Simulation summary

compound; symmetry; system; functional; result; expt.
A15 GaV₃; -; strained +5.4% in shear between [001] and [110]; DFT (LDA); magnetic moment 0.00 Bohr magnetons per atom; -
CaAl2Si2-type Cd₂BaAs₂; -; -; DFT-PBEsol; volume per atom 26.7 Å³ per atom; -
NiSO₄; Cmcm, no. 63; -; DFT-PBEsol; volume per atom 10.5 Å³ per atom; volume = 10.68 Å³/atom (diffraction)
HgInAl; F-43m; -; DFT-PBE; "density 7.510 g/cm³; average nearest-neighbor distance 2.908 Å; lattice constant a 6.715 Å; mean distance between the mercury site and the 8 closest atoms 2.908 Å"; -